Computed values

HfCoNiSi2 (space group I-4m2), +1% uniaxial strain along [110] | vdW-DF-cx | magnetization M 0.00 μ_B/atom
rhombohedral MgCoO2 (space group R-3m), at 6 GPa | DFT-HSE06 | magnetization M 0.75 μ_B/atom
cubic Cr6FeNi (space group Pm-3) | DFT-PBE | magnetization M 0.26 μ_B/atom
monoclinic Rb3FeAs2O8 (space group C2/m) | PBE+U | magnetization M 0.00 μ_B/atom
monoclinic Pt2VPdGe2Si2 (space group Pm) | DFT-PBE | magnetization M 0.16 μ_B/atom
monoclinic Bi3MnWO9 (space group P2_1) | PBE+U | magnetization M 0.29 μ_B/atom
CrN (space group I4/mmm) | DFT (LDA) | magnetization M 0.00 μ_B/atom
Heusler MnRu2Si (space group Fm-3m), +3% biaxial (001) strain at constant perpendicular cell length | DFT-r2SCAN | magnetization M 0.78 μ_B/atom
rhombohedral Er2CuAl3 (space group R-3m), uniaxial [0001] strain of +1.6%, laterally clamped | DFT (LDA) | magnetization M 0.81 μ_B/atom
AgCrS2 (space group R3m) | revPBE | magnetization M 0.75 μ_B/atom
Cr3MnSi4 (space group R3) | LAK | magnetization M 0.79 μ_B/atom
stannite-type Cu2FeGeSe4 | DFT-PBEsol | magnetization M 0.00 μ_B/atom
Na2CoSnO4 (space group C2/m), -1% biaxial strain in the (001) plane | DFT-r2SCAN | magnetization M 0.38 μ_B/atom
L10 NiPt (space group P4/mmm) | BLYP | magnetization M 0.55 μ_B/atom [lab value: Ni0.5Pt0.5 (alloy, Fm-3m): saturation moment per atom = 0.22 μB (average moment per atom)]
half-Heusler IrMnSb, (111) biaxial strain, ε = +2.25% | DFT-PBE | magnetization M 1.10 μ_B/atom [lab value: unstrained IrMnSb (C1_b half-Heusler, F-43m): saturation moment per atom = 1.27 μB]
hexagonal CoPd (space group P-6m2) | LAK | magnetization M 1.15 μ_B/atom [lab value: CoPd (alloy, Fm-3m): saturation moment per atom = 1.165 μB (magnetic induction)]
zircon lutetium orthovanadate | PBE+U | magnetization M 0.00 μ_B/atom
Li3Fe3PdO8 (space group R-3m) | DFT (LDA) | magnetization M 0.89 μ_B/atom
cubic V4GaS8 (space group F-43m), -1.2% axial strain in the [001] direction | DFT-PBE | magnetization M 0.38 μ_B/atom [lab value: unstrained V4GaS8 (F-43m): saturation moment per atom = 0.062 μB]
Na5MnO5 (space group C2/c), spins ferromagnetic | DFT-HSE06 | magnetization M 0.18 μ_B/atom
tetragonal Li3Co4O4F3 (space group I4/mmm) | DFT (LDA) | magnetization M 0.84 μ_B/atom
orthorhombic BaAgMn2F7 (space group Imma) | DFT-r2SCAN | magnetization M 0.00 μ_B/atom
tetragonal manganese gallium nitride (space group P4/mmm), constrained to the Mn3NiN lattice | DFT-PBEsol | magnetization M 0.00 μ_B/atom
rhombohedral Co2PtNi2 (space group R-3m), (0001) biaxial strain, ε = -0.8% | DFT-PBEsol | magnetization M 1.02 μ_B/atom
orthorhombic HfNb2VO8 (space group Cmmm), -0.8% axial strain in the [001] direction | optB86b-vdW | magnetization M 0.22 μ_B/atom
HfV3O8 (space group Cm) | revPBE | magnetization M 0.25 μ_B/atom
orthorhombic Mg3Cu2O5 (space group Immm) | DFT-r2SCAN | magnetization M 0.20 μ_B/atom
PVO3 (space group P4mm), at 5 GPa | DFT-PBEsol | magnetization M 0.24 μ_B/atom
spinel CuCr2Se4, uniaxial [001] strain of +1.6%, laterally clamped | DFT-PBE | magnetization M 0.74 μ_B/atom [lab value: unstrained CuCr2Se4 (Fd-3m): net moment = 0.719 μB/atom (give or take 0.13, at 4.2 K, by magnetisation measurement)]
cubic PtFe (space group Pm-3m) | BLYP (remark: not the ground state) | magnetization M 1.74 μ_B/atom [lab value: PtFe (P4/mmm): saturation moment per atom = 1.7 μB (magnetization)]
trigonal CaMn2Sb2 (space group P-3m1), (0001) biaxial strain, ε = -0.8% | DFT-PBEsol | magnetization M 0.00 μ_B/atom
tetragonal iron (space group I4/mmm), (001) biaxial strain, ε = +2% | SCAN | magnetization M 0.00 μ_B/atom [lab value: Fe (bct, I4/mmm): saturation moment per atom = 2.2 μB (40 K, 0.8 nm film on MgO(001), Au capped, polarised neutron reflection)]